[PBEsol] Pd2PtFeMn2 [P4mm, #99] (remark: not the ground state): magnetization M = 2.0 Bohr magnetons per atom
[SevenNet-l3i5 (machine-learned potential)] Cr2V3 [I4/mmm, #139]: modulus of rigidity (Hill average) = 52.59 GPa, VRH-averaged elastic modulus E = 147.0 GPa, stiffness matrix element C11 = 350.9 GPa, stiffness matrix element C12 = 187.0 GPa, stiffness matrix element C13 = 191.0 GPa, stiffness matrix element C33 = 322.5 GPa
[Stillinger-Weber (force field)] ordered Cd0.25Hg0.25Zn0.5Se0.125S0.875 [Pm, #6]: volume = 23 Å^3/atom
[rev-vdW-DF2] sulphur [P2_1/c, #14], -1.2% strain applied along the [001] axis: volume = 25 Å^3/atom; vs measured: unstrained S (Fddd): volume 26.15 Å³/atom (293 K, diffraction)
[r2SCAN] Ag4SeO5 [I4/m, #87], with the lattice vectors of Ag4TeO5 (remark: doubtful: the gap is so narrow that the bands may be crossed or inverted): calculated minimum vertical band gap = 0.022 eV
[PBEsol] ScGdP2 [R-3m, #166]: magnetization M = 1.7 Bohr magnetons per atom
[HSE06] PdYSb2 [P4/nmm, #129]: volume = 23 Å^3/atom
[PBEsol] MoV4Si3 [I4/mcm, #140]: ΔHf = -0.6 eV per atom